DFT results

CsRbZrCl$_6$ in F$\bar{4}$3m by HSE -> theoretical widest gap near the Fermi level 5.036 eV, theoretical gap between filled and empty levels 5.036 eV
SnSi$_5$C$_6$ in P3m1 by optB88-vdW -> theoretical widest gap near the Fermi level 0.801 eV, theoretical gap between filled and empty levels 0.801 eV
InGaAl2N4 in P-42m, neutral Al-on-In antisite, 32-atom cell by GGA-PBE -> theoretical widest gap near the Fermi level 1.886 eV, theoretical gap between filled and empty levels 1.886 eV
diantimony trisulfide in Pnma, Bi on the Sb site (3-fold site), 1/16 substitution by r2SCAN+D3(BJ) -> theoretical widest gap near the Fermi level 1.475 eV, theoretical gap between filled and empty levels 1.475 eV; vs expt.: undoped Sb2S3 (orthorhombic, Pnma): band gap = 1.7 eV (300 K)
ScAlN2 in Pmn21, neutral Sc-on-Al antisite, 32-atom cell by HSE -> theoretical widest gap near the Fermi level 3.740 eV, theoretical gap between filled and empty levels 3.740 eV
Sn$_2$GeSi in R3m by HSE -> theoretical widest gap near the Fermi level 0.683 eV, theoretical gap between filled and empty levels 0.683 eV
lithium iodide in P6$_3$mc, Br on the I site, 1/18 substitution by GGA-PBEsol -> theoretical widest gap near the Fermi level 4.186 eV, theoretical gap between filled and empty levels 4.186 eV; vs expt.: LiI (P63mc): optical gap = 6.12 eV (film, exciton spectrum)
GaAlN2 in Cm, neutral Ga vacancy (site 3 of 3), 36-atom cell by HSE06@PBE -> theoretical widest gap near the Fermi level 2.147 eV, theoretical gap between filled and empty levels 0.630 eV, net spin moment of the cell 3 μB, largest spin moment on one atom 0.232 μB
lanthanum copper oxysulfide in P4/nmm by WC -> theoretical widest gap near the Fermi level 1.607 eV, theoretical gap between filled and empty levels 1.607 eV; vs expt.: band gap = 3.14 eV (tetragonal, direct)
In$_2$GaAl$_2$P$_5$ in Cm, Mg on the In site (site 2 of 2), 1/6 substitution by AM05 -> theoretical widest gap near the Fermi level 1.596 eV, theoretical gap between filled and empty levels 0.000 eV
rutile titanium(IV) oxide in P4$_2$/mnm, neutral H interstitial, 24 atoms per supercell by r²SCAN -> theoretical widest gap near the Fermi level 2.530 eV, theoretical gap between filled and empty levels 0.000 eV; vs expt.: undoped TiO2 (rutile, P42/mnm): band gap = 3.03 eV (direct forbidden)
GeSi$_2$N$_4$ in Pm, O on the N site (site 4 of 8), 1/16 substitution by rVV10 -> theoretical widest gap near the Fermi level 3.088 eV, theoretical gap between filled and empty levels 0.000 eV
Sc$_3$InN$_4$ in Fmmm, C on the N site (site 2 of 3), 1/16 substitution by LDA -> theoretical widest gap near the Fermi level 0.367 eV, theoretical gap between filled and empty levels 0.000 eV
MoS2, Nb substituting for Mo in a sheet, 1 in 12 by HSE -> theoretical widest gap near the Fermi level 1.463 eV, theoretical gap between filled and empty levels 0.341 eV, largest spin moment on one atom 0.099 μB
Hg$_2$SiO$_4$ in Fddd, neutral O vacancy, 28 atoms per supercell by PBE+D3(BJ) -> theoretical widest gap near the Fermi level 1.567 eV, theoretical gap between filled and empty levels 1.567 eV
Pb$_3$ZrTi$_2$O$_9$ in Pmm2 by HSE -> theoretical widest gap near the Fermi level 3.404 eV, theoretical gap between filled and empty levels 3.404 eV
CdI2-type MgBr2 in P-3m1, under -0.5% of biaxial strain in the (0001) plane by vdW-DF-cx -> theoretical widest gap near the Fermi level 4.885 eV, theoretical gap between filled and empty levels 4.885 eV; vs expt.: unstrained MgBr2 (P-3m1): band gap = 8.2 eV
monoclinic bismuth vanadium tetraoxide, Pb on the Bi site, 1/4 substitution by r²SCAN -> theoretical widest gap near the Fermi level 1.933 eV, theoretical gap between filled and empty levels 0.000 eV
InAlN$_2$ in Cm, C on the N site (site 2 of 6), 1/18 substitution by HSE (remark: doubtful) -> theoretical widest gap near the Fermi level 1.006 eV; vs expt.: Al0.5In0.5N (alloy, wurtzite, P63mc): optical gap = 2.56 eV (film, sputtered on sapphire, degenerate n-type 10^20-10^21 cm-3, Burstein-Moss shifted)
α-GeS in Pnma, As substituting for S, 1 in 16 by TPSS -> theoretical widest gap near the Fermi level 0.736 eV, theoretical gap between filled and empty levels 0.000 eV; vs expt.: undoped GeS (Pnma): band gap = 1.59 eV (single crystal, room-temperature absorption)
InAlPSb in R3m, Ge on the Sb site, 1/7 substitution by PBE+D3(BJ) -> theoretical widest gap near the Fermi level 0.264 eV, theoretical gap between filled and empty levels 0.000 eV
InGaAlN$_3$ in P3m1, Si on the Al site, 1/4 substitution by revPBE+D3(BJ) -> theoretical widest gap near the Fermi level 0.623 eV, theoretical gap between filled and empty levels 0.000 eV
Ge$_3$Si$_7$ in C2, Sn on the Ge site (site 1 of 2), 1/9 substitution by GFN1-xTB (tight binding) -> theoretical widest gap near the Fermi level 0.337 eV, theoretical gap between filled and empty levels 0.337 eV; vs expt.: Si0.70Ge0.30 (alloy, amorphous): optical gap = 1.5 eV (film, hydrogenated amorphous alloy)
muriate of potash by PW91 -> theoretical widest gap near the Fermi level 5.329 eV, theoretical gap between filled and empty levels 5.329 eV; vs expt.: band gap = 8.5 eV (rock-salt, approximate)